| formula | space group | functional | result | lab value |
|---|---|---|---|---|
| ThTi2N4 | Pbcn | PET-MAD, harmonic, on a structure that the potential relaxed and DFT didn't | lowest optical phonon at Γ (negative if imaginary) by a learned potential 59 cm⁻¹; highest phonon at Γ without the LO shift by a learned potential 738 cm⁻¹; lowest phonon among the waves that double the cell (negative if imaginary) by a learned potential 30 cm⁻¹; most imaginary phonon (negative, or 0 if there is none) by a learned potential 0 cm⁻¹; top of the phonon spectrum by a learned potential 760 cm⁻¹; mean phonon frequency by a learned potential 371 cm⁻¹ | - |
| Li2CaZrO4 | I-4m2 | DFT (r2SCAN) | volume 11.8 Å³ per atom | - |
| CuAlGe2P4 | I-4 | hybrid DFT (HSE06) | theoretical band gap 1.55 eV | - |
| CaNi3Mn4O12 | R3 | DFT (r2SCAN) | density 5.32 g/cm³; energy above competing phases 35 meV/atom; cohesive energy 5.09 eV/atom | - |
| Ta4W3Ge | I4/mcm | DFT (r2SCAN) | formation energy -0.05 eV per atom | - |
| LiCrS2 | P-3m1 | DFT-PBE | theoretical least direct gap 1.38 eV | - |
| alpha-La2S3 | - | DFT (r2SCAN) | volume 25.3 Å³ per atom | volume = 25.78 Å³/atom (diffraction) |
| K2BeF4 | Pnma | r2SCAN0 | volume 14.2 Å³ per atom | volume = 14.41 Å³/atom (diffraction) |
| BaMgB2O5 | C2 | DFT (r2SCAN) | theoretical band gap 5.03 eV | - |
| Ge2SiO6 | P4_2/mnm | r2SCAN+rVV10 | volume 8.7 Å³ per atom | - |
| Sr2CrO3 | Imm2 | r2SCAN+U | volume 14.9 Å³ per atom | - |
| La2PdSe4 | P4/mmm | r2SCAN+rVV10 | theoretical least direct gap 0.63 eV | - |
| Sr3Ir2O9 | R-3m | r2SCAN+rVV10 | largest atomic moment 0.92 μB; magnetisation 0.00 T; lead of parallel spins over the best other order -162 meV per magnetic atom | - |
| CaMn4Au3O12 | Im-3 | r2SCAN+U | formation energy -1.53 eV per atom | - |
| HgPd(CN)2 | Imm2 | DFT (LDA) | formation energy 0.51 eV per atom | - |
| K2AuBi | Cmcm | DFT (r2SCAN) | density 5.67 g/cm³; energy above competing phases -40 meV/atom; cohesive energy 2.38 eV/atom | - |
| Cs3CoBr5 | I4/mcm | r2SCAN+U+rVV10 | formation energy -1.64 eV per atom | - |
| Ti2VMnAs2 | P-4m2 | DFT (r2SCAN) | density 6.55 g/cm³; energy above competing phases 56 meV/atom; cohesive energy 4.60 eV/atom; states at Fermi level 0.75 per eV per atom | - |
| Cs2SnAs2 | Ibam | DFT (r2SCAN) | formation energy -0.58 eV per atom | - |
| CsMn2Be2As3 | Pmma | r2SCAN+rVV10 | density 4.82 g/cm³; energy above competing phases 31 meV/atom; cohesive energy 3.52 eV/atom | - |
| BaSiF6 | F-43m | DFT-PBE | net magnetic moment 0.00 μB per atom | - |
| CsCo2O(BO3) | P-62c | DFT (r2SCAN) | volume 14.7 Å³ per atom | - |
| Tl4BaSnTe4 | R-3m | r2SCAN+rVV10 | bulk modulus 25 GPa | - |
| CdNiF6 | R-3 | r2SCAN+U | density 4.83 g/cm³; energy above competing phases -68 meV/atom | - |